Q: What does B3LYP give for bismuth oxyselenide (space group I4/mmm, tetragonal)?
A: The calculated smallest valence-to-conduction band separation at the same k-point is 2.33 eV.

Q: What does PBE0 give for 6H-perovskite ZnBa3Sb2O9?
A: The calculated smallest valence-to-conduction band separation at the same k-point is 4.95 eV.

Task: estimate the HSE06+D3 result for EuLiPSe4 (space group Ama2, orthorhombic).
Answer: calculated smallest valence-to-conduction band separation at the same k-point 1.37 eV
Experiment gives it an optical gap of 2.0 eV (at an unstated temperature).

Task: estimate the r2SCAN0 result for rock-salt calcium selenide.
Answer: calculated smallest valence-to-conduction band separation at the same k-point 5.04 eV
When it is measured, the smallest direct gap is 4.9 eV (NaCl structure, 2 K, at X).

Task: estimate the optB88-vdW result for monoclinic strontium chromate.
Answer: calculated smallest valence-to-conduction band separation at the same k-point 2.75 eV

Q: What does G0W0@r2SCAN, plus r2SCAN's shift by spin-orbit coupling give for monoclinic thallium gallium diselenide (space group C2/c, monoclinic) (structure relaxed with r2SCAN+rVV10)?
A: The calculated smallest valence-to-conduction band separation at the same k-point is 2.16 eV.

Task: estimate the hybrid DFT (HSE06) result for ZnAl2O4 spinel (space group Fd-3m).
Answer: calculated smallest valence-to-conduction band separation at the same k-point 5.98 eV

Q: What does r2SCANh give for rutile GeO2 (space group P42/mnm)?
A: The calculated smallest valence-to-conduction band separation at the same k-point is 3.67 eV.
Experiment gives GeO2 (P42/mnm) a band gap of 4.68 eV (rutile).

Task: estimate the r2SCANh result for Ag2Nb(S2)(P2S6) (space group Pnma) (on the r2SCAN structure).
Answer: calculated smallest valence-to-conduction band separation at the same k-point 2.60 eV

Q: What does vdW-DF-cx give for α-bismuth triborate?
A: The calculated smallest valence-to-conduction band separation at the same k-point is 4.15 eV.

Q: What does LAK give for spinel cobalt chromite?
A: The calculated smallest valence-to-conduction band separation at the same k-point is 1.87 eV.
Experimentally, CoCr2O4 (Fd-3m) has a band gap of 2.5 eV (single crystal, 10 K, optical conductivity onset from reflectivity).

Q: What does HLE17 give for palladium iodate (space group Pbca, orthorhombic) (structure relaxed with r2SCAN+rVV10)?
A: The calculated smallest valence-to-conduction band separation at the same k-point is 1.41 eV.

Q: What does HISS give for Pb2V3O18Se5 (space group Pnma, orthorhombic) (r2SCAN+U relaxed structure)?
A: The calculated smallest valence-to-conduction band separation at the same k-point is 4.97 eV.

Task: estimate the LC-ωPBE result for BST50 (space group Fm-3m, cubic) (geometry: r2SCAN).
Answer: calculated smallest valence-to-conduction band separation at the same k-point 8.52 eV
When BaSrTi2O6 (alloy, Pm-3m) is measured, the smallest direct gap is 3.96 eV (film, optical transmittance).

Task: estimate the r2SCAN+rVV10 result for β-gallium(III) selenide.
Answer: calculated smallest valence-to-conduction band separation at the same k-point 1.63 eV
As measured, it has a band gap of 2.28 eV (optical absorption edge).

Q: What does CAM-B3LYP give for TlInP2Se6 (space group P-1) (on the r2SCAN+rVV10 structure)?
A: The calculated smallest valence-to-conduction band separation at the same k-point is 4.85 eV.